{"compound": "BaAg2MnV2O8", "space_group": "P-3", "system": "(10-10) surface, ending in AgO (out of AgVO2) over VO (out of AgVO2) and O", "method": "r²SCAN+U", "height of occupied surface states above the valence-band maximum (VBM) [eV]": 0.16, "isotropic part of the surface stress tensor (positive for tension) [N/m]": 0.1}
{"compound": "Ba4Mn3O10", "space_group": "Cmce", "method": "r²SCAN+U", "net spin moment [μ_B/atom]": 0.00}
{"compound": "ZnAlSbTe", "space_group": "No. 160", "system": "F dopant on a Te site (FTe)", "method": "r²SCAN+rVV10 with HSE06 band edges", "PL band width W(300 K) for hole capture by the -3 state [eV]": 0.27}
{"compound": "wurtzite aluminium antimonide", "system": "H in an interstitial position (H_{i})", "method": "r²SCAN+rVV10 with HSE06 band edges", "transition level (-1/+1) above Ev [eV]": 0.42, "transition level (-1/+1) below Ec [eV]": 1.22}
{"compound": "HgCd3Te4", "space_group": "No. 215", "system": "Cd hopping between interstitial positions, ion charge: 2, path: the easiest", "method": "r²SCAN+rVV10 on a learned potential's paths", "migration energy [eV]": 0.60}
{"compound": "chalcopyrite InGaP2", "space_group": "No. 122", "system": "In monovacancy (VIn)", "method": "r²SCAN with HSE06 band edges", "PL band width W(300 K) for hole capture by the -3 state [eV]": 0.22}
{"compound": "o-hafnium(IV) oxide", "space_group": "No. 29", "system": "La dopant on a Hf site adjacent to a La dopant on a Hf site (LaHf–LaHf)", "method": "PBE0", "pairing energy ((La_{Hf}–La_{Hf})^0 from La_{Hf}^0 + La_{Hf}^0, positive if bound) [eV]": 0.43, "pairing energy ((La_{Hf}–La_{Hf})^-2 from La_{Hf}^-1 + La_{Hf}^-1, positive if bound) [eV]": -0.11}
{"compound": "YPd2Si2", "space_group": "No. 139", "system": "neutral Y monovacancy (VY), Y-rich limit", "method": "DFT (r2SCAN)", "unrelaxed E_form [eV]": 4.68, "change in net magnetic moment [Bohr magnetons]": 0.0}
{"compound": "FeSi64(110) slab", "space_group": "No. 215", "system": "terminated by 16 Si, with 16 Si and 16 Si beneath and, on the other side, FeSi16-terminated, with 16 Si beneath", "method": "DFT (r2SCAN)", "surface energy γ̄ (mean of top and bottom surfaces) [J/m2]": 1.63, "isotropic part of the mean tensile surface stress [N/m]": 0.8}
{"compound": "strontium dihydroxide (Sr(OH)2)", "space_group": "No. 62", "system": "(100) surface, H-terminated, with H and O beneath", "method": "DFT (r2SCAN)", "empty surface state depth below EC [eV]": 0.38, "isotropic part of the surface stress tensor (positive for tension) [N/m]": -0.2}
{"compound": "Ba3Nb6Si4O26(0001) slab", "space_group": "No. 189", "system": "Ba3O3-terminated, with 6 O beneath, from the bulk band edges", "method": "DFT (r2SCAN)", "E_vac − E_CBM [eV]": 0.72}
{"compound": "m-zirconium(IV) oxide", "system": "Y dopant on a Zr site adjacent to a Ca dopant on a Zr site (YZr–CaZr)", "method": "PBE0", "pairing energy ((Ca_{Zr}–Y_{Zr})^-3 from Ca_{Zr}^-2 + Y_{Zr}^-1, positive if bound) [eV]": -0.31}
{"compound": "TlAgTe", "space_group": "Pnma", "system": "Ag vacancy", "method": "r²SCAN+rVV10 with HSE06 band edges", "acceptor level (-1/0) above Ev [eV]": 0.01, "acceptor level (-1/0) below Ec [eV]": 1.08}
{"compound": "wurtz-kesterite Li2ZnSnSe4", "system": "F dopant on a Se site (FSe), 2a (0.38, 0.33, 0.25)", "method": "r²SCAN with HSE06 band edges", "remark": "further charges may be stable", "PL band width W(300 K) for hole capture by the -1 state [eV]": 0.39}
{"compound": "NbFeSb", "space_group": "F-43m", "system": "(111) surface, ending in Nb over Fe, from the bulk band edges", "method": "DFT (r2SCAN)", "ionisation energy [eV]": 3.54}
{"compound": "zinc telluride (ZnTe)", "space_group": "No. 181", "system": "(10-11) surface, terminated by half a layer of Zn, with Zn and Te beneath, from the bulk band edges", "experiment": "ZnTe (cubic, F-43m): electron affinity = 3.53 eV (298 K)", "method": "r²SCAN+rVV10", "E_vac − E_CBM [eV]": 4.13}
{"compound": "Rh2O3(III)-type diindium trioxide", "system": "neutral O monovacancy (VO), Wyckoff position 8c at (0.21, 0.52, 0.88), O-rich limit", "method": "DFT (r2SCAN)", "unrelaxed E_form [eV]": 4.18, "change in net magnetic moment [Bohr magnetons]": 0.0}
{"compound": "double perovskite Ba2LuSbO6(100) slab", "system": "LuSbO4-terminated, with O beneath, from the bulk band edges", "method": "DFT (r2SCAN)", "E_vac − E_CBM [eV]": 1.44}
{"compound": "Rb2SnCl6", "space_group": "Fm-3m", "system": "(111) surface, ending in RbCl3 over Sn, from the bulk band edges", "method": "r²SCAN+rVV10", "ionisation energy [eV]": 7.14}
{"compound": "SrNi(CN)4·5H2O(010) slab", "space_group": "No. 12", "system": "terminated by 2 H, with 2 H and 2 N beneath", "method": "r²SCAN+rVV10", "calculated Eg,surf [eV]": 1.85}
{"compound": "CsAu2F7", "space_group": "No. 15", "system": "S dopant on a F site (SF), crystallographic site 4e, x/a = 0, y/b = 0.68, z/c = 0.25", "method": "hybrid DFT (HSE06)", "donor level (0/+1) above Ev [eV]": 2.02, "donor level (0/+1) below Ec [eV]": 1.99, "acceptor level (-1/0) above Ev [eV]": 3.20, "acceptor level (-1/0) below Ec [eV]": 0.81}
{"compound": "SrV2(P2O7)2", "space_group": "No. 2", "system": "neutral Sr monovacancy (v_{Sr}), Sr-rich limit", "method": "r²SCAN+U", "change in net magnetic moment [Bohr magnetons]": -2}
{"compound": "CaGaN", "space_group": "No. 129", "experiment": "volume = 16.05 Å³/atom (diffraction)", "method": "DFT (r2SCAN)", "V/N [Å³/atom]": 15.9}
{"compound": "BaCaAu2In2(10-11) slab", "space_group": "No. 164", "system": "Ca-terminated, with Au beneath and, on the other side, Au-terminated, with In beneath", "method": "DFT (r2SCAN)", "surface energy γ̄ (mean of top and bottom surfaces) [J/m2]": 0.75, "isotropic part of the mean tensile surface stress [N/m]": 0.1}